SCAN gives a 2D sheet of ScAlCl6 (biaxial in-plane strain ε = +0.75%) an electron effective mass of 2.09 mₑ. SCAN+rVV10 predicts that Mg4HgPbSe4Te2 (space group Cm) (ε_biax = -3% in the (010) plane) has an electron effective mass of 0.24 mₑ. r2SCAN-L gives Na2PdBr6 (space group R-3) an electron effective mass of 1.69 mₑ. rVV10 predicts that Mo2TaSnS8 (space group Amm2) has a ΔEf of -0.67 eV per atom. RPA@r2SCAN predicts that Hf2Rh (space group I4/mmm) has a ΔEf of -0.60 eV per atom. In experiments on Hf2Rh (Fd-3m), the formation enthalpy is -201 kJ/mol (give or take 0.016). rMGGAC gives WCr2PtC (space group P4/mmm) (ε_biax = +0.5% in the (001) plane) a magnetic moment of 0.00 μB/atom. HISS predicts that PtPd2Zn6 (space group C2/m) (ε_biax = -1.5% in the (001) plane) has a volume per atom of 14.1 A^3/atom. vdW-DF2 predicts that Rb2MnI6 (space group Fm-3m) (in the unit cell of K2MnI6) has a theoretical bandgap of 0.00 eV. PBEsol gives Fe3Pt2PdNi6 (space group Pmm2) (at a pressure of 2.5 GPa) a distance from platinum to the furthest atom in its first coordination sphere of 2.662 Å and a change in cell volume of -1.070 %. MACE-MPA-0+D3(BJ) (machine-learned potential) gives NaTlHg2Sb2 (space group P-3m1) an elastic stiffness coefficient c44 of 16.08 GPa, a Poisson's ratio (Voigt–Reuss–Hill average) of 0.302, a speed of sound (longitudinal, polycrystalline) of 2.317 km s⁻¹, a polycrystalline transverse sound velocity of 1.234 km s⁻¹ and a θD from the mean sound velocity of 136.2 K. PBEsol gives ordered Mg0.5Cd0.5S (space group P3m1) ((10-10) in-plane biaxial strain of +2%, no out-of-plane cell relaxation) an electron effective mass of 0.18 mₑ. TASK predicts that A15 Ta3Au has an electronic density of states near the Fermi level (within about 0.2 eV) of 1.206 states/eV per atom. PET-OMat-S (machine-learned potential) gives CaPb3Ge2O8 (space group C2) (-0.5% [010] uniaxial strain) a volume per atom of 16.2 A^3/atom. PBEsol predicts that Zr3Hf3GeSi2 (space group P-62m) has an electronic density of states near the Fermi level (within about 0.2 eV) of 0.585 states/eV per atom. PBEsol predicts that Ti3MoSi4 (space group Pm) has a ΔEf of -0.72 eV per atom. PET-OMat-S (machine-learned potential) predicts that Ag2CuIn9 (space group C2/m) (remark: doubtful: it relaxed to a cell whose proportions differ from the given one's by over 8%; without LO-TO splitting) has an ω_max(Γ) of 155 cm⁻¹.